Calculated properties

crystal, space group, case, measured, method, remark, cell volume per atom [Å³/atom]
La2N, P4/mmm, -, -, r²SCAN, -, 24
ScGaAl2N4, P3m1, -, -, PET-OMat-S (machine-learned potential), -, 12
tetragonal As2La2O2PdZn, "P-4m2, tetragonal", -, -, MACE-MPA-0 (machine-learned potential), -, 18
tetragonal AgFeSb, "P4/nmm, tetragonal", -, -, GGA-PBEsol, -, 18
monoclinic wolframite-type CuWO4, P2/c, +2% biaxial strain in the (010) plane, unstrained CuWO4 (P-1): volume 11.10 Å³/atom (diffraction), HSE06, not the ground state, 11
orthorhombic BrCs3H3K, "Pmmm, orthorhombic", -, -, PET-MAD-S 1.6 (machine-learned potential), -, 36
tetragonal Si2WZr2, "P4/mbm, tetragonal", -, -, mBEEF, -, 17
delta-Al3Pd2, "P-3m1, trigonal", under an applied pressure of 3 GPa, -, MEAM (force field), -, 14
rhombohedral AlAs2In4P3, "R3m, rhombohedral", -, -, GFN1-xTB (tight binding), -, 26
orthorhombic Al2CoCu, "Imm2, orthorhombic", -, -, GGA-PBEsol, -, 12
rhombohedral Au3Cd2Si, "R-3m, rhombohedral", -, -, r²SCAN, -, 18
tetragonal BiMgRb, "P4/nmm, tetragonal", -, -, HSE06, -, 36
triclinic In4S2Se3Te, "P1, triclinic", -, -, r²SCAN, -, 30
tetragonal GaInScY, "P4mm, tetragonal", -, -, r²SCAN, -, 22
tetragonal AsBeLi, "P4/nmm, tetragonal", -, volume 14.57 Å³/atom (diffraction), r²SCAN, -, 14
triclinic Be2CdTe6Zn3, "P1, triclinic", -, -, SevenNet-0 (machine-learned potential), -, 28
FeSi-type cobalt monosilicide, -, +2.4% axial strain in the [110] direction, -, r²SCAN, -, 11
cubic AsSiTi6, "Pm-3, cubic", -, -, BLYP, -, 16
monoclinic CdHgSe2Te4Zn4, "C2, monoclinic", -, -, r²SCAN, -, 29
Hg2Cu3, C2/m, -, -, HSE06, -, 16
triclinic Br3I3InNa2Sb, "P1, triclinic", -, -, r²SCAN, -, 38
cubic N4ScZr3, "Pm-3m, cubic", -, -, GGA-PBEsol, -, 12
orthorhombic AlInP2, "Pmn21, orthorhombic", -, -, GGA-PBEsol, -, 23
orthorhombic As3Sc4Te, "Cmmm, orthorhombic", -, -, GGA-PBEsol, -, 21
trigonal MgSe2Te2Zn3, "P3m1, trigonal", -3.6% (0001) biaxial strain, -, GGA-PBEsol, -, 25
trigonal Al3AsBP3, "P3m1, trigonal", -, -, r²SCAN+D3(BJ), -, 19
monoclinic CaHfNa2Te4, "P2/m, monoclinic", -2.4% (001) biaxial strain, -, r²SCAN, -, 30
tetragonal SiTaTi, "I4/mmm, tetragonal", -, -, HSE06, -, 16
tetragonal ruthenium aluminide (RuAl), "P42/mmc, tetragonal", -, RuAl (Pm-3m): volume 13.39 Å³/atom (diffraction), HSE06, -, 14
orthorhombic AlNiW2, "Pmm2, orthorhombic", -, -, r²SCAN+rVV10, -, 14
orthorhombic IrPtSi2, "Pmc21, orthorhombic", -, -, r²SCAN, -, 15
monoclinic GeY5, "C2/m, monoclinic", -, -, HSEsol, -, 31